Formula  Symmetry  Case  Method  Volume [Å³/atom]  experiment
orthorhombic tridymite (SiO$_{2}$)  C222$_{1}$  (001)-plane biaxial strain: -0.5%  r²SCAN  14.7  unstrained SiO2 (C2221): volume = 15.08 Å³/atom (diffraction)
cobalt palladium phosphide CoPdP  P4/nmm  -  GGA-PBEsol  12.2  -
Al$_{2}$Ga$_{2}$N$_{3}$P  P3m1  -  r²SCAN  12.8  -
GeBi4STe6  P-3m1  -  rVV10  33.4  -
CuHg2GaS4  I-4  -  r²SCAN  22.0  -
Ge$_{3}$C  P3m1  -  r²SCAN+rVV10  17.1  -
Ca$_{2}$NH  P$\bar{3}$m1  -  HSE06  16.3  Ca2NH (Fd-3m): volume = 16.28 Å³/atom (293 K, diffraction)
ordered K$_{3}$Au$_{2}$Br$_{0.5}$Cl$_{0.5}$  I4/mmm  -  mBEEF  32.0  -
ZrV2N  P4/nmm  -  r²SCAN  13.0  -
V-Pt-Al compound VPtAl  F$\bar{4}$3m  -  r²SCAN  16.7  -
MgCdSSe  R3m  -  PBEsol+D3  24.5  -
MgLaPtAu  R3m  -  r²SCAN  22.4  -
Be1 Hg1 S4 Zn2  #121  -  r²SCAN+D3(BJ)  19.1  -
Ga2BP3  P3m1  -  LDA  16.8  -
ordered HfSb$_{0.5}$As$_{0.5}$Bi  P4mm  -  mBEEF  24.2  -
ordered Na$_{0.25}$Li$_{0.75}$Cl$_{0.5}$I$_{0.5}$  C2  -  r²SCAN  28.2  -
Zn4AuCu  P4/mmm  -  r²SCAN+rVV10  13.8  -
PdK$_{2}$ClBr$_{3}$  Amm2  -  vdW-DF3-opt1  30.7  -
TiHf$_{2}$Te$_{3}$H$_{6}$  Cm  -  HISS+SOC  13.2  -
Ba-Sr-Zn compound BaSrZn  F$\bar{4}$3m  -  rev-vdW-DF2  42.0  -
aluminum selenide Al$_{2}$Se$_{5}$  I4/m  -  r²SCAN  25.2  -
In3Ga3As4Sb2  P3m1  -  GGA-PBEsol  27.4  -
Mg2Pb3S5  R-3m  -1% uniaxial strain along [1-100]  MACE-MPA-0 (machine-learned potential)  23.2  -
CsAgCl2  P4/nmm  -  r²SCAN  31.6  CsAgCl2 (Cmcm): volume = 29.84 Å³/atom (diffraction)
Co-Ni-Ga compound CoNi$_{2}$Ga$_{3}$  P4/mmm  external pressure of 8 GPa  HSE06  11.4  -
Nb-Mo compound Nb$_{5}$Mo$_{3}$  P4/mmm  external pressure of 6 GPa  HSE06  16.3  -
Mg-Hf-Zr compound Mg$_{3}$Hf$_{4}$Zr$_{2}$  P$\bar{1}$  external pressure of 2 GPa  GGA-PBEsol  21.7  -
Pb$_{3}$GeTe$_{8}$  P422  -  HSE06  31.9  -
Mg-Al-In compound MgAlIn$_{2}$  I$\bar{4}$m2  (001)-plane biaxial strain: -3%  GGA-PBEsol  21.5  -
barium lanthanum bismuth oxide Ba$_{2}$LaBiO$_{6}$  Fm$\bar{3}$m  -  B1WC  16.8  -
MgAu2S4  I41/a  -  PET-OMat-S (machine-learned potential)  19.7  -
hafnium chromium carbide HfCrC  P3m1  -  r²SCAN  13.5  -